Calculated properties

r2SCAN with spin-orbit coupling run on tetragonal AgInTe₂ [P4̄m2] finished: valley splitting at the valence band maximum (r2SCAN) = 0.000 meV
HSE06 run on hexagonal LiBaP [P6₃/mmc] finished: atomic volume = 25.4 Å³/atom
r²SCAN run on orthorhombic BaCaPd [Pnma] finished: ΔEf = -0.47 eV per atom
HSE06 run on monoclinic ZrICl₄ [C2/c] finished: calculated direct band gap = 0.23 eV
r2SCAN+rVV10 run on tetragonal TlReO₄ [I4₁/a] finished: ρ = 7.18 g/cm³, energy above the lowest-energy combination of other phases = -154 meV atom⁻¹, atomisation energy per atom = 5.28 eV per atom [experiment: TlReO4 (phase not stated): density 6.89 g/cm³]
HSE06 run on CaPbS2 [I41/amd] finished: calculated band-gap energy = 1.96 eV
PBEsol run on YSeS [P4/nmm] finished: ρ = 5.39 g/cm³, total DOS at the Fermi energy = 0.16 per eV per atom
r²SCAN run on cobaltite (CoAsS), temperature: 300 finished: four-phonon contribution to the total scattering rate of heat-carrying phonons at 300 K (BTE, r2SCAN) = 3 %, Λ at κ_cum/κL = 0.5 (r2SCAN phonon BTE, 300 K) = 79.4 nm
PBEsol run on trigonal Rh₂IrZnAl₂ [P3̄m1] finished: room-temperature resistivity = 3.0 μΩ cm
r2SCAN+rVV10 run on trigonal YAlTe [P3̄m1] finished: atomic volume = 29.6 Å³/atom
DD-r2SCANH with spin-orbit coupling run on rhombohedral NaSnCl₃ [R3c] finished: offset of the lowest direct gap above the band gap computed with DD-r²SCANH = 0.02 eV
r²SCAN run on hexagonal Lu₃Si₄H₂ [P6̄2m] finished: magnetization M = 0.00 μB/atom
r²SCAN run on orthorhombic SrPbGeSe₄ [Ama2] finished: ρ = 5.54 g/cm³, energy above the lowest-energy combination of other phases = -5 meV atom⁻¹, atomisation energy per atom = 3.68 eV per atom
PBEsol, harmonic run on rhombohedral Rb₄BaBi₂ [R3m], element: Ba finished: PBEsol frequency of the lowest zone-center optical mode (imaginary shown as negative) = 32 cm-1, highest Γ-point phonon frequency without LO-TO splitting (PBEsol) = 94 cm-1, PBEsol frequency of the softest cell-doubling mode (negative values denote imaginary modes) = 11 cm-1, most negative imaginary-mode wavenumber calculated with the PBEsol functional (0 if none) = 0 cm-1, maximum lattice vibrational frequency at the PBEsol level = 98 cm-1, mean vibrational frequency calculated with the PBEsol functional = 57 cm-1
r²SCAN run on tetragonal BaGe₂P₂ [P4₂mc] finished: atomic volume = 25.1 Å³/atom [experiment: volume 24.66 Å³/atom (diffraction)]
r²SCAN run on I-Cu₂WS₄ finished: lowest direct bandgap of the r²SCAN bands used as model input = 2.03 eV
r2SCAN+rVV10 run on Ca2PdH4 [I4/mmm] finished: ΔEf = -0.51 eV per atom
r²SCAN run on monoclinic RbB₅C [Pm] finished: atomic volume = 10.4 Å³/atom
r²SCAN run on tetragonal Zn₂(SO₄)S [I4̄2d] finished: ΔEf = -1.37 eV per atom
rev-vdW-DF2 run on Na3HS [Pm-3m] finished: atomic volume = 17.0 Å³/atom
rev-vdW-DF2 run on monoclinic Y(OH)₂Br [P2₁/m] finished: ΔEf = -2.10 eV per atom
r2SCAN+rVV10 run on tetragonal SrAl₂S₄ [I422] finished: highest Γ-point phonon frequency without LO–TO splitting = 520 cm-1, wavenumber of the most intense Raman band in the 120–400 cm⁻¹ region = 373 cm-1, absolute Raman efficiency of the dominant line in the 120–400 cm⁻¹ window = 516.4 10⁻⁹ per cm and steradian, Raman efficiency summed over all non-longitudinal modes between 120 and 400 cm⁻¹ = 821.5 10⁻⁹ per cm and steradian, integrated intensity of the strongest Raman peak between 120 and 400 cm⁻¹ relative to the whole spectrum = 59 %
DD-r2SCANH with spin-orbit coupling run on triclinic Ba₂SrTaO₅(OH) [P1] finished: offset of the lowest direct gap above the band gap computed with DD-r²SCANH = 0.08 eV
r2SCAN+rVV10 run on hexagonal SrHg₂ [P6/mmm] finished: atomic volume = 27.8 Å³/atom [experiment: volume 27.13 Å³/atom (diffraction)]
at 0 K, r2SCAN run on orthorhombic Rb₂LiVO₄ [Cmc2₁] finished: maximum clamped Pockels coefficient r^S = 2.98 pm/V, maximum clamped EO figure of merit n³r/εr (εr in the field direction) = 1.85 pm/V, constant-strain EO figure of merit n³r in the most favorable direction = 13.9 pm/V
HSE06 run on trigonal SrAlSiH [P3m1] finished: ΔEf = -0.49 eV per atom
LDA run on rhombohedral Ga₂NbS₂ [R3m] finished: ΔEf = -0.71 eV per atom
PET-OMat, quasi-harmonic to first order (on a structure that the potential relaxed and DFT didn't) run on cubic MgNi₃N [Pm3̄m] finished: MLIP-predicted CLTE at T = 300 K, averaged over the three axes = 9.4 ppm/°C, average coefficient of linear thermal expansion between 300 and 1000 K from a machine-learned interatomic potential = 10.8 ppm/°C, average Grüneisen parameter at 300 K from a machine-learning potential = 1.49, αa(300 K) from a machine-learned interatomic potential = 9.4 ppm/°C, coefficient of thermal expansion in the b direction at 300 K calculated with a machine learning interatomic potential = 9.4 ppm/°C, coefficient of linear thermal expansion parallel to c at 300 K (machine learning force field) = 9.4 ppm/°C
r²SCAN run on La3AgGeO7 [P63] finished: ΔEf = -2.77 eV per atom
HSE06 run on SbAsBr6 [R3] finished: calculated band-gap energy = 3.33 eV
r2SCAN+rVV10 run on orthorhombic Bi2Se3 [Pnma] finished: atomic volume = 28.4 Å³/atom [experiment: volume 28.11 Å³/atom (diffraction)]
r²SCAN run on tetragonal Zr₂Co [I4/mcm] (remark: the magnetic order is undecided) finished: maximum magnetic moment on an individual atom = 0.57 μB, magnitude of the spin polarisation of the Fermi-level density of states = 15 %